Computed values

layered perovskite KLaO4Ti, P = 7.5 GPa | B3LYP | theoretical minimum direct band gap: 4.628 eV [lab value: KLaO4Ti (P4/nmm) at ambient pressure: band gap 4.09 eV (powder)]
Al2AsP (R3m, no. 160), -1.5% axial strain in the [1-100] direction | GGA-PBEsol | ε(0): 11
TiMo4Cr3N8 (P3m1), at 6 GPa | GGA-PBEsol | average volume per atom: 9 Å3/atom
SnGe3Te4 (C2/m), +1.6% uniaxial strain along [001] | GGA-PBEsol | theoretical VBM–CBM gap: 0.0 eV
Al2InN6Sc3 (Cm, no. 8) | GGA-PBE | theoretical minimum direct band gap: 1.233 eV
wurtzite GaP (P63mc, no. 186), +1% axial strain in the [11-20] direction | GGA-PBE | E_strained − E_unstrained: 0.857 meV atom⁻¹ | applied uniaxial stress (σ > 0 for tension): 1.293 GPa
F4GdLi (Cmcm, no. 63) | PBE+U | average volume per atom: 13 Å3/atom
C6Nb5Ta (P-6, no. 174) | MACE-MPA-0 (machine-learned potential) | incompressibility: 264 GPa
wurtzite InP (P63mc, no. 186) | SevenNet-0+D3(BJ) (machine-learned potential) | average volume per atom: 25 Å3/atom [lab value: InP (F-43m): volume 25.03 Å³/atom (diffraction)]
Mn2Te3 (R-3c), -0.8% biaxial strain in the (0001) plane | r²SCAN | net spin moment: 0.0 μB/atom
InTe (Fm-3m, no. 225) | PBEsol+SOC | DOS within ~0.2 eV of E_F: 0.506 states/eV per atom
Ga3P2Sb (I-4m2, no. 119) | PET-OMAD-S (machine-learned potential) | average volume per atom: 23 Å3/atom